Y3Mg3Al2Si (space group P-6, No. 174) by r2SCAN -> elastic shear modulus 47 GPa, Young's modulus 113 GPa
TlScS2 (space group P63/mmc) by HSE06 -> computed band gap 1.11 eV; vs observed: band gap = 1.51 eV (optical)
lithium hydroxide (space group R3m, No. 160) by r2SCAN+D4 -> mass density 1.76 g/cm^3, energy above the lowest-energy combination of other phases 56 meV per atom; vs observed: LiOH (P4/nmm): density = 1430 kg/m³
Fe3CrO6 (space group Cmc21, No. 36) by r2SCAN+U -> computed minimum direct energy gap 1.65 eV
CoMnPdF6 (space group P312) by r2SCAN+U -> computed minimum direct energy gap 1.55 eV
Ca2PdCuAs2 (space group P-6m2, No. 187) by r2SCAN -> net magnetic moment μ 0.00 μB per atom
Cs2NaMoCl6 double perovskite (space group Fm-3m) by r2SCAN+rVV10 -> E_form -1.96 eV/atom
copper(II) chromate (space group Cmcm, No. 63) by r2SCAN+rVV10 -> E_form -1.47 eV/atom